Computed values

PBEsol predicts that InAu2Sb (P21/m, #11) has a volume of 21 Å^3/atom. PBEsol predicts that BaCaAl2O5 (Cm, #8) (constrained to the SrCaAl2O5 lattice) (remark: doubtful) has a harmonic average of the effective mass of holes over crystal directions of 1.569 mₑ. HSE06 predicts that Sr2Pt3CdSb4 (P-4m2, #115) has a calculated electronic band gap of 0.0 eV. PBEsol gives ScHfGa (P4/nmm, #129) a volume of 20 Å^3/atom. SG4 predicts that NbCu2 (I4/mmm) (on the lattice of MoCu2) has a bulk modulus B_0 of 221 GPa. AM05 predicts that Ba3Mg3In2Ga (P-62m, #189) (remark: doubtful) has a DOS near E_F (about ±0.2 eV) of 0.897 states/eV per atom. r²SCAN predicts that Ti3SnO8 (P2) has a conduction-band effective mass of 1.57 mₑ. PBEsol gives RuCo2CuNiAl5 (Amm2, #38) a volume of 12 Å^3/atom. SOGGA predicts that AlB4N2P3 (R3m, #160) (remark: doubtful: it includes the strain energy of another functional's geometry) has an enthalpy of formation of -0.3 eV per atom. In the lab, TiOCl (Pmmn) shows a band gap of 2.0 eV (orthorhombic FeOCl type, optical spectroscopy). r2SCAN+rVV10 gives TiOCl (Pmmn, #59) a calculated electronic band gap of 0.0 eV. PET-OMAD-S (machine-learned potential) predicts that AgCu (P4/mmm, #123) (remark: without LO-TO splitting) has a highest phonon wavenumber at q = 0 (without LO–TO splitting) of 209 1/cm. TM gives ordered In0.25Ga0.75P0.5Sb0.5 (I-4m2, #119) (remark: doubtful: it includes the strain energy of another functional's geometry) an energy relative to the Cmm2 ordering of 13.51 meV atom⁻¹.